First-principles data

| compound | space group | measured | theory | mean atomic volume [Å3/atom] |
|---|---|---|---|---|
| hexagonal CaPd5 | No. 191 | volume = 16.15 Å³/atom (diffraction) | LDA | 17 |
| monoclinic PtReSe4 | No. 10 | - | rev-vdW-DF2 | 21 |